DFT results

Crystal  Symmetry  Case  Method  Remark  Result  experiment
LiCu2Si  Fm-3m  pressurized to 5 GPa  PET-OMAD-S (machine-learned potential)  -  volume 11.0 Å³/atom  LiCu2Si (Fm-3m) at ambient pressure: volume 12.04 Å³/atom (diffraction)
B5N3PAs  Imm2  at 6 GPa  PET-OMat-S (machine-learned potential)  -  mean lattice thermal conductivity at 300 K 77.91 W/(m K); mean lattice thermal conductivity at 300 K with a single isotope of each element 81.94 W/(m K)  -
Y2In2Se5S  Cm  -  optB88-vdW  -  formation energy -1.28 eV/atom  -
BaWF6  R-3m  -  r2SCAN+SOC  doubtful: a missing or small moment may come from starting with too little spin, or none  formation energy -3.14 eV/atom  -
ordered Ba1.5Ca0.5Mg  P4/mmm  -  r2SCAN  -  density of states within about 0.4 eV of the Fermi level 1.083 states/eV per atom  -
InSbO3  R3m  pressurized to 3 GPa  MS-B86bl  -  volume 15.8 Å³/atom  -
YCuAu2  I4/mmm  -  PBEsol  -  density of states within about 0.2 eV of the Fermi level 0.486 states/eV per atom; mean Fermi velocity 7.407 10⁵ m/s; Drude plasma energy (mean over directions) 6.675 eV; resistivity times mean free path, ρλ (mean over directions) 9.080 10⁻¹⁶ Ω m²  -
Sc2S2Se  Immm  -  LDA  -  hole mass (harmonic mean over directions) 0.290 m_e  -